{"compound": "orthorhombic Mg2PdO3", "space_group": "Immm", "system": "+2.25% shear strain between [100] and [010]", "method": "MACE-MPA-0 (machine-learned potential)", "strain-induced change in total energy [meV per atom]": 1.123, "τ [GPa]": 1.552}
{"compound": "rhombohedral CaZnPH", "space_group": "R-3m", "method": "AM05", "electron effective mass m* [m_0]": 0.41}
{"compound": "monoclinic GaAl2P3", "space_group": "Cc", "method": "HSE06", "remark": "doubtful", "electron effective mass m* [m_0]": 0.32}
{"compound": "tetragonal In2CS", "space_group": "I-42d", "system": "+4.5% uniaxial strain along [110]", "method": "r2SCAN", "electron effective mass m* [m_0]": 0.08}
{"compound": "orthorhombic Mg6SiGe3", "space_group": "Immm", "method": "rSCAN", "remark": "doubtful: it includes the strain energy of another functional's geometry", "ΔE vs. Amm2 order [meV per atom]": -1.424}
{"compound": "monoclinic C4H4Cl2HgN2O", "space_group": "P2_1/c", "system": "at 4.5 GPa", "method": "HSE06+D3", "cell volume per atom [Å^3/atom]": 11.3, "lab value": "C4H4Cl2HgN2O (P21/c) at ambient pressure: volume = 13.60 Å³/atom (295 K, diffraction)"}
{"compound": "hexagonal MgZnSe2", "space_group": "P-6m2", "system": "+2% uniaxial strain along [0001]", "method": "PBEsol", "remark": "without LO-TO splitting", "highest-frequency Γ mode without LO–TO splitting [1/cm]": 328}
{"compound": "BeAg2SnTe4", "space_group": "P1", "method": "PBEsol", "heat of formation [eV/atom]": -0.11}
{"compound": "monoclinic EuNi2In2", "space_group": "C2/m", "method": "PET-OMat-S (machine-learned potential)", "heat of formation [eV/atom]": -0.32}
{"compound": "rhombohedral PtNi3S6", "space_group": "R32", "method": "PET-OMat-S (machine-learned potential)", "B0 [GPa]": 119}
{"compound": "LaRhSiP", "space_group": "P4/nmm", "method": "r2SCAN", "density [g/cm3]": 6.242, "average distance from each atom to its closest neighbor [angstrom]": 2.465, "unit cell dimension a [angstrom]": 4.153, "unit-cell parameter c [angstrom]": 9.282, "average Rh-site bond length (4 nearest neighbors) [angstrom]": 2.383}
{"compound": "triclinic NbVB2", "space_group": "P-1", "method": "MS-PBEl", "density of states N(E) averaged over approximately EF ± 0.4 eV [states/eV per atom]": 0.290}
{"compound": "monoclinic Cd3Zn3S2Se4", "space_group": "Pm", "system": "-0.8% biaxial strain in the (001) plane", "method": "PBEsol", "electron effective mass m* [m_0]": 0.09}
{"compound": "tetragonal Na2SnMoN4", "space_group": "I-4", "method": "r2SCAN", "B0 [GPa]": 73}
{"compound": "Y2AsSb", "space_group": "P4/mmm", "method": "PBEsol", "heat of formation [eV/atom]": -1.34}
{"compound": "hexagonal YNiIn", "space_group": "P-62m", "method": "PBEsol", "cell volume per atom [Å^3/atom]": 19.4}